Computed values

tetragonal In₂Ir (I4/mcm); PET-OMat-S (machine-learned potential); atomic volume: 20.9 Å^3/atom
trigonal SnO₂ (P-3m1); HSE06+D3(BJ); theoretical band-gap energy: 3.79 eV; vs observed: SnO2 (rutile, P42/mnm): band gap 3.54 eV (298 K, direct)
tetragonal CdZnSe₂ (P4/mmm); WC; theoretical band-gap energy: 0.00 eV; vs observed: CdZnSe2 (alloy, F-43m): band gap 2.1 eV (experimental value quoted from Adachi's 2009 compilation)
monoclinic BiScSe₃ (P2₁/m); DFT-PBEsol (remark: doubtful); static dielectric constant κ: 32.0
Rb2ThBr2I4 (C2/m); DFT-r2SCAN; atomic volume: 45.2 Å^3/atom
orthorhombic AuBaSi (Pmma); DFT-r2SCAN (remark: doubtful); DOS within ~0.2 eV of EF: 0.357 states/eV per atom
tetragonal Au₅AgPt₂ (I4/mmm); PET-OMAD-S (machine-learned potential); ΔHf: 0.02 eV per atom
rhombohedral Al₂GaInO₆ (R-3), +0.5% uniaxial deformation along [0001]; HISS; theoretical band-gap energy: 6.07 eV